Crystal & Symmetry & System & Theory & Remark & Longitudinal speed of sound in a polycrystal [km/s] & Transverse speed of sound in a polycrystal [km/s] & Elastic Debye temperature [K] & experiment \\
\hline
NbW2Al & I41/amd & - & DFT-PBEsol & - & 4.859 & 2.193 & 293.0 & - \\
Ta5VCoSb & Pmm2 & - & DFT-r2SCAN & - & 4.620 & 2.387 & 310.1 & - \\
CoAg5 & Cmmm & - & DFT-PBEsol & not the ground state & 4.099 & 1.905 & 254.8 & - \\
NbC & F-43m & - & HISS & - & 7.491 & 3.764 & 524.3 & NbC (Fm-3m): Debye temperature 761 K (calorimetric, per gram-atom of alloy, low-temperature heat capacity) \\
MoMnFeAl & F-43m & - & PET-OMat-S (machine-learned potential) & - & 7.021 & 3.845 & 549.8 & - \\
LiMgPdSn-type TiFeCoAl & - & - & MACE-MPA-0 (machine-learned potential) & - & 7.284 & 4.177 & 598.5 & - \\
BaAlO3 & Pm-3m & - & MACE-MPA-0 (machine-learned potential) & - & 6.326 & 3.317 & 476.8 & - \\
YCuS2 & P3m1 & - & DFT-PBEsol & - & 5.436 & 2.867 & 354.6 & - \\
GaP & Pa-3 & on the lattice of GaAs & PET-OMAD-S (machine-learned potential) & - & 5.078 & 3.418 & 403.4 & unstrained GaP (F-43m): longitudinal speed of sound 6.3 km/s, transverse speed of sound 3.75 km/s, Debye temperature 446 K (300 K) \\
Na3P & Pm-3m & - & MACE-MPA-0 (machine-learned potential) & - & 4.895 & 2.781 & 266.9 & - \\
BeHg3S4 & P-43m & - & BLYP & - & 3.550 & 1.865 & 213.6 & - \\
Gd2Zn2Cu & C2/m & - & DFT-r2SCAN & doubtful: it relaxed to a cell whose proportions differ from the given one's by over 8% & 3.460 & 1.651 & 200.1 & - \\
Au3Ge & Imm2 & - & DFT-PBEsol & - & 2.943 & 1.035 & 134.6 & - \\
Ni2CuAl4 & I4/mmm & - & DFT-PBEsol & doubtful & 6.140 & 3.387 & 473.4 & - \\
A15 Ti3Ir & Pm-3n & - & SevenNet-0 (machine-learned potential) & doubtful: the cell is unstable against strain in DFT & 4.949 & 1.861 & 250.6 & Debye temperature 238 K (calorimetric, specific heat) \\
TiFe2In & P4/mmm & - & DFT-PBEsol & - & 5.915 & 3.264 & 454.6 & - \\
rock-salt ZnPo & - & - & DFT-r2SCAN & - & 3.055 & 1.558 & 175.8 & - \\
Sn3CdS4 & Pm-3m & cell parameters taken from Sn3ZnS4 & PET-OMat-S (machine-learned potential) & - & 4.351 & 2.209 & 258.6 & - \\
TiMnRhGe & F-43m & - & DFT (LDA) & - & 6.535 & 3.475 & 497.0 & - \\
Mn5Au & Cmmm & - & DFT-PBEsol & - & 5.192 & 3.212 & 459.4 & - \\
TaIrCu4 & F-43m & - & DFT-HSE06 & - & 4.991 & 2.578 & 368.5 & - \\
UPt4Cu & F-43m & - & DFT-PBEsol & - & 4.505 & 2.387 & 310.4 & - \\
Cu7Ag & Fm-3m & - & GFN1-xTB (tight binding) & - & 3.773 & 1.687 & 232.0 & - \\
UPd4Sn & F-43m & - & MACE-MPA-0 (machine-learned potential) & - & 3.890 & 1.667 & 212.2 & - \\